DFT results

HSE06 predicts that Cs₁₁La₁₃N₂S₂₀Se₃ in Pm, #6 has a theoretical E_gap of 2.04 eV.
HSE06 gives BaO₃Sr₂ in P3̄m1, #164 a theoretical E_gap of 4.15 eV.
r²SCAN predicts that B₃₁CTi₁₆ in P6̄m2, #187 has a theoretical E_gap of 0.00 eV.
r²SCAN predicts that Ca7MoO7 in P4/nmm has a theoretical E_gap of 0.38 eV.
r²SCAN+rVV10 gives CsSc12As6Te9 in P-62m a theoretical E_gap of 0.00 eV.
r²SCANh predicts that Mg₁₁O₄₈RuW₁₂ in P2, #3 (no spin) has a theoretical E_gap of 1.80 eV.
HSE06 gives B₄Br₄Sb in P4/nnc, #126 a theoretical E_gap of 2.23 eV.
HSE06 gives half-Heusler HfPdSn a theoretical E_gap of 0.57 eV.
HSE06 gives Li2SbAsO4F4 in P-1 a theoretical E_gap of 4.34 eV.
HSE06 gives As₆Mg₇Sr₂ in P3̄1m, #162 a theoretical E_gap of 1.42 eV.
HSE06 gives B₃LiN₆Sr₄ in Im3̄m, #229 a theoretical E_gap of 3.25 eV.
r²SCAN gives Al₅Ga₃O₁₂ in Cm, #8 a theoretical E_gap of 4.26 eV.
DD-r²SCANH with spin-orbit coupling gives Os₂P₇Sb in P1, #1 a theoretical E_gap of 0.74 eV.
r²SCAN predicts that Zn3SbTe2 in Cmc21 has a theoretical E_gap of 0.00 eV.
r²SCAN gives FNa₃S in Pm3̄m, #221 a theoretical E_gap of 3.29 eV.
Experimentally, YNbO4 (C2/c) has an optical gap of 4.4 eV (at an unstated temperature, from Tauc plots of transmittance, on a single crystal). HSE06 predicts that fergusonite YNbO4 in C2/c has a theoretical E_gap of 5.24 eV.